crystal, method, result, measured
zinc-blende HgS, PET-MAD-S 1.6 (machine-learned potential), atomic volume 26 Å³/atom, volume 25.05 Å³/atom (diffraction)
Pd, LDA, average Fermi velocity 3.036 10⁵ m/s, -